Calculated properties

| crystal | space group | case | method | remark | result | experimental value |
|---|---|---|---|---|---|---|
| η-AuSn₄ | Ccce | [100] axis strained uniaxially by -3% | r²SCAN | without LO-TO splitting | highest phonon wavenumber at q = 0 (without LO–TO splitting) 141 cm-1 | - |
| BiOF | P6₃mc | - | r²SCAN | without LO-TO splitting | highest phonon wavenumber at q = 0 (without LO–TO splitting) 445 cm-1 | - |
| V₂Co | I4/mcm | - | BEEF-vdW | - | frequency of the lowest Γ-point optical mode (negative values denote imaginary frequencies) 155.9 cm-1 | - |
| Zr₂RuN₃ | P3̄m1 | - | PBEsol+DMFT | - | largest paramagnetic-state d-shell local moment at long times 0.000 μB; maximum equal-time d-shell moment 1.303 μB; m*/m_band 1.020 | - |
| Zr2Mo3Al | R-3m | - | r2SCAN+SOC | - | mean atomic volume 17.9 A^3/atom | - |
| Ag₃PS₄ | Pmn2₁ | -0.5% isotropic strain within the (100) plane | r²SCAN | - | lattice parameter along the a axis 7.677 angstrom; b 6.875 angstrom; c-axis lattice parameter 6.477 angstrom; D_calc 4.690 g/cm3; mean distance to the closest neighbouring atom 2.232 angstrom; minimum distance from S to its nearest neighbors 2.046 angstrom | Ag3PS4 (Pmn21): a = 7.647, b = 6.858, c = 6.506 Å (diffraction, on the paper's own axes) |
| CrCo₃Ni | Cm | - | r²SCAN | doubtful | mean atomic volume 11.1 A^3/atom | - |
| CrPtS₂ | R3̄m | - | GGA-PBEsol | - | E_f -0.50 eV atom⁻¹ | - |
| La₂AgAuIn₂Ga₄ | C2 | - | SevenNet-0 (machine-learned potential) | - | shear sound speed (polycrystalline) 1.290 km/s; elastic Debye temperature θ_D 153.6 K | - |
| half-Heusler MgAuSn | F-43m | - | GGA-PBEsol | - | calculated energy gap 0.00 eV | - |
| ThCr2Si2-type SrCo2Si2 | I4/mmm | - | GGA-PBEsol | - | ρ_ab (phonon-limited, 300 K) 21.26 micro-ohm cm; phonon-limited electrical resistivity ρ_c at 300 K 13.54 micro-ohm cm; electron-phonon coupling strength λ 0.219; electronic mean free path at T = 300 K 10.98 nm | - |
| InGa3Sb2As2 | R3m | - | PET-MAD-S 1.6 (machine-learned potential) | - | frequency of the lowest Γ-point optical mode (negative values denote imaginary frequencies) 39.32 cm-1; average κ_L at 300 K 15.67 W/(m K); lattice thermal conductivity perpendicular to the c axis at 300 K 17.14 W/(m K); c-axis phonon thermal conductivity κ_ph at T = 300 K 12.73 W/(m K); orientation-averaged phonon thermal conductivity at 300 K for isotopically pure material 15.86 W/(m K) | - |
| GaAl3P3Sb | Pmm2 | on the lattice of GaAl3P3As | HSE | - | calculated energy gap 1.19 eV | - |
| Hf₃AuAl₃Si₂ | P6̄2m | - | r²SCAN | - | E_f -0.56 eV atom⁻¹ | - |
| ordered AlAs₀.₇₅Sb₀.₂₅ | Pmm2 | - | PET-OMAD-S (machine-learned potential) | - | Hill shear modulus 33.90 GPa; VRH Young's modulus 86.03 GPa; Hill-averaged Poisson ratio 0.269; Vickers hardness predicted by an empirical model 5.119 GPa; v_L (polycrystal) 5.259 km/s; shear sound speed (polycrystalline) 2.957 km/s | - |
| Sc₂CuPd | Fm3̄m | constrained to the Sc₂PtPd lattice | DFT-LDA | - | DOS within ~0.2 eV of E_F 0.737 states/eV per atom; ⟨v_F⟩ 4.784 10⁵ m/s | - |